GFN1-xTB (tight binding) predicts that rhombohedral MoS2 (remark: doubtful: it relaxed to a cell whose proportions differ from the given one's by over 8%) has a calculated band gap of 1.05 eV.
HSE06 predicts that tetragonal Co4NiSc5 [P4/mmm] (under uniaxial strain of +0.8% in the [100] direction) has a calculated band gap of 0.00 eV.
HSE06 predicts that orthorhombic Nb2P4WZr [Pmm2] (same cell size and shape as TaNb2WP4) has a calculated band gap of 0.00 eV.
Hartree-Fock+SOC gives orthorhombic N4Sn3 [Pnma] (same cell size and shape as Zr3N4) a calculated band gap of 8.16 eV. Experiment gives unstrained N4Sn3 (Fd-3m) a band gap of 1.6 eV (powder, soft X-ray absorption and emission spectroscopy).